alpha-Cs₂MoO₄ (Pnma) by a learned potential, on slabs that it relaxed and DFT didn't → Wulff-averaged surface energy from slabs optimized by a machine learning interatomic potential without DFT relaxation 0.29 J m-2, fractional contribution of the dominant facet family to the Wulff surface area, using MLFF-relaxed rather than DFT-relaxed slabs 26 %, Wulff shape flatness (MLIP-relaxed slabs, no DFT relaxation) 1.15, equilibrium morphology elongation (slabs optimised with an ML potential, not with DFT) 1.04, Wulff shape sphericity (MLIP-relaxed slabs, no DFT relaxation) 0.95
TbYSb2 (P-3m1), interstitial H by r2SCAN+rVV10 (remark: in a cell of 12 atoms) → binding energy of a single interstitial H atom -0.70 eV, relaxation volume of one H interstitial 2.7 Å^3
Mg₆CoO₇ (R-3) by HSE06 hybrid DFT → static dielectric constant κ 10.4
SrSn₂As₂ (R-3m) by r2SCAN meta-GGA → average volume per atom 28.0 Å³/atom; vs experiment: volume 27.27 Å³/atom (diffraction)
Heusler Ni₂TiGa, (111) surface plane, spin-paired calculation by r2SCAN meta-GGA → surface energy γ 2.17 J m-2
CsSc3Te5 (P21/m) by r2SCAN+rVV10 → average volume per atom 32.8 Å³/atom
Li31CmPO8Cl15 (P4mm) by r2SCAN meta-GGA → calculated density 2.47 g/cm^3, E_hull (compound itself excluded from the hull) 62 meV/atom, cohesive energy 3.71 eV atom⁻¹
Be₃TaN₃ (P-6m2) by r2SCANh → average volume per atom 7.8 Å³/atom
Nb₃Pd₂Se₂S₄ (R3m), (0001) surface plane by r2SCAN meta-GGA → work function φ 5.47 eV
Ca₃Te₂Se (P6₃/mmc), (10-12) surface plane by r2SCAN+rVV10 → surface energy γ 0.76 J m-2
Cu₅Te₄ (R-3m) by r2SCAN+rVV10 → average volume per atom 21.4 Å³/atom
BaCaW2O8 (C2/m) by r2SCAN+U ΔSCF, scaled to measurement → estimated E_abs (Ce³⁺, lowest 4f→5d) 3.57 eV
FrLiAl₄Sb₂Te₄ (I-4m2) by r2SCAN+D4 → bulk modulus B0 35 GPa
TiW₂O₆ (Pbcn), (001) surface plane by r2SCAN meta-GGA → surface energy γ 0.99 J m-2
ErAs (Fm-3m) by r2SCAN meta-GGA (remark: 4f moments left out) → total magnetic moment per atom 0.00 Bohr magnetons per atom
MgAu₂HfO₄ (Pbcn) by r2SCAN meta-GGA → bulk modulus B0 134 GPa
KAg2Au3 (P6/mmm) by r2SCAN meta-GGA → bulk modulus B0 81 GPa
Hf3CoSi3 (Cmcm) by r2SCAN meta-GGA → calculated density 10.23 g/cm^3, E_hull (compound itself excluded from the hull) 1 meV/atom, cohesive energy 6.25 eV atom⁻¹, total DOS at the Fermi energy 0.27 per eV per atom
AgHgVO₄ (P2₁/c) by HSE06 hybrid DFT → calculated bandgap energy 2.55 eV
MnAl₇Nb₈O₃₁F (Pm) by r2SCAN0 → average volume per atom 11.8 Å³/atom
NaMg₃Pt₂Ga₂ (P3m1) by DFT (PBEsol) → calculated density 7.14 g/cm^3, E_hull (compound itself excluded from the hull) 69 meV/atom, total DOS at the Fermi energy 0.45 per eV per atom
Hf3Pd5In (P4/nmm), interstitial C by r2SCAN meta-GGA → binding energy of a single interstitial C atom 0.88 eV, relaxation volume of one C interstitial 9.2 Å^3, change in the cell's net magnetic moment due to a single carbon interstitial 0.00 μB
Na₂Si₂₅C₂₄H₁₅I (P1) by HSE06 hybrid DFT → calculated bandgap energy 2.62 eV
K₁₅Sc₇Ir₈O₃₀ (Cm), (20-3) surface plane by r2SCAN meta-GGA → surface energy γ 0.82 J m-2